Computed values

1. Sc3Se in P1, no. 1, neutral C in an interstitial position, 32-atom supercell, Sc-rich conditions: r²SCAN formation energy -0.62 eV
2. CrRh3 in Pm-3m, no. 221, Pt substitutional on Rh, 4.17% Pt substitution: GGA-PBEsol mean density of states in a window of roughly ±0.4 eV centred on E_F 0.989 states/eV per atom, spin polarization P close to the Fermi level 33.87 %, total magnetic moment per cell 9.88 Bohr magnetons, maximum local spin moment 1.803 Bohr magnetons
3. TiTaB3 in Cmcm, no. 63, neutral B monovacancy (site 3 of 3), 50-atom host supercell: r²SCAN mean density of states in a window of roughly ±0.4 eV centred on E_F 0.181 states/eV per atom
4. chalcopyrite CuAlTe2, Zn substitutional on Cu, 1-in-8 replacement: HSE computed widest DOS gap near the Fermi level E_F 1.968 eV, computed E_LUMO − E_HOMO 0.000 eV; vs experimental value: undoped CuAlTe2 (I-42d): band gap = 2.06 eV (approximate)
5. AlB2-type TaB2 in P6/mmm: r2SCAN+SOC volume per atom 9.1 A^3/atom; vs experimental value: volume = 8.90 Å³/atom (diffraction)
6. Cd2Zn2S3Te in R3m, (11-20) surface, 10.1 Å film: r²SCAN ionization potential (IP) 5.54 eV
7. La3RhNi2Sn3, (10-10) film, about 13 Å thick (on the ordered crystal's own axes), with Pr for the outermost La: GGA-PBEsol magnetic moment per atom 0.26 μB per atom
8. Mg10NiRh7Bi2 in Imm2, middle pair: DFT-LDA (remark: doubtful: it includes the strain energy of another functional's geometry) pair association energy (negative favors association) -0.006 eV
9. W3Mo3Al2 in R32, no. 155: r²SCAN a-axis length 7.012 Å, lattice parameter c 8.587 Å
10. AuCu2InSn4 in P-3m1, no. 164, Ni substitutional on Cu, 1-in-8 replacement: r²SCAN mean density of states in a window of roughly ±0.4 eV centred on E_F 0.408 states/eV per atom
11. KCdCl3 in Imma, O substituting for Cl (4-fold site), 1 in 18: HSE substitution energy E_sub 2.14 eV
12. Hf3ZrN4 in P-6m2, no. 187, neutral Hf monovacancy (site 2 of 2), 32-atom supercell, elemental reference states: r²SCAN formation energy 3.85 eV
13. In4AlN2As3 in Cm: GGA-PBEsol mean density of states in a window of roughly ±0.4 eV centred on E_F 0.132 states/eV per atom
14. WMo in P4/nmm, no. 129, (100) slab, 8.9 Å thick: HSE12s (remark: doubtful) mean density of states in a window of roughly ±0.2 eV centred on E_F 0.677 states/eV per atom
15. CaPtZn2 in R3m, no. 160, (11-20) slab, 8.7 Å thick: r²SCAN E_vac − E_F 3.62 eV
16. Ta2NbNi3Al6 in Cm, no. 8, neutral antisite Nb on the Al sublattice (site 1 of 6), 36-atom supercell, elemental reference states: PET-OMAD-S (machine-learned potential) formation energy 0.21 eV
17. InN in I4/mmm, no. 139, neutral In monovacancy, (001) biaxial strain ε = -2.4%, 32-atom cell, In-rich limit: PET-OMat-S (machine-learned potential) formation energy 2.96 eV
18. KPO2F2 in Pnma, no. 62, Si substitutional on P, 1-in-4 replacement: HSE substitution energy E_sub 1.19 eV
19. CdTiN2 in Pna21, no. 33: r²SCAN volume per atom 14.0 A^3/atom
20. Sr2TeSeV4O16 in C2/m, no. 12: PET-OMat-S (machine-learned potential) volume per atom 15.9 A^3/atom
21. Zr4PtCu, (100) film, film thickness ~10 Å: r²SCAN computed E_gap 0.00 eV
22. Sc5HfZn6, (010) film, about 14 Å thick ({110} on the underlying cubic axes): vdW-DF E_vac − E_F 2.96 eV
23. MgPt2Zn2Ga2 in R-3m, (11-20) surface, 6.5 Å film: HSE computed E_gap 0.00 eV
24. In2Si2O7 in Fd-3m, As substituting for O (4-fold site), 1 in 28: r²SCAN substitution energy E_sub 9.57 eV